Computed values

When Li2Pt3 in #164 is calculated with DFT-PBEsol, the resistivity at 300 K is 7 μΩ cm.

We ran DFT-PBEsol on V2CAl in #166 (same cell size and shape as V2CSn) and found that its resistivity at 300 K is 51 μΩ cm. Experimentally, unstrained V2CAl (P63/mmc) has a resistivity of 26 μΩ cm (295 K).

When WTaN in #157 is calculated with DFT-PBEsol, the resistivity at 300 K is 56 μΩ cm.

When Al2Mo3Si4 in #5 is calculated with DFT-r2SCAN, the resistivity at 300 K is 56 μΩ cm.

We ran DFT-PBEsol on Y2Cu3Si in R-3m and found that its resistivity at 300 K is 45 μΩ cm.

We ran DFT-PBEsol on Al2AuZr in #123 and found that its resistivity at 300 K is 15 μΩ cm.

When IrPd3Al4 in P4/mmm is calculated with DFT-r2SCAN, the resistivity at 300 K is 11 μΩ cm.

When TiYN2 in #166 is calculated with DFT-r2SCAN, the resistivity at 300 K is 21 μΩ cm.

When MoNb in #74 is calculated with DFT-PBEsol, the resistivity at 300 K is 5 μΩ cm.

When Al2Ni3ZnHf2 in #115 is calculated with DFT-PBEsol, the resistivity at 300 K is 43 μΩ cm.

We ran DFT-PBEsol on AlCuPt2 in #123 and found that its resistivity at 300 K is 11 μΩ cm.

We ran DFT-r2SCAN on W2TiCN2 in #8 (remark: doubtful) and found that its resistivity at 300 K is 23 μΩ cm.

We ran DFT-r2SCAN on IrCu in P4mm and found that its resistivity at 300 K is 18 μΩ cm.

We ran DFT-PBEsol on Al3InN2As2 in #156 (remark: doubtful) and found that its resistivity at 300 K is 56 μΩ cm.

When C15 MgZn2 in Fd-3m is calculated with DFT-PBEsol, the resistivity at 300 K is 6 μΩ cm. In the lab, MgZn2 (P63/mmc) shows a resistivity of 15.9 μΩ cm.

We ran DFT-PBEsol on GaIn2Te3 in #164 and found that its resistivity at 300 K is 23 μΩ cm.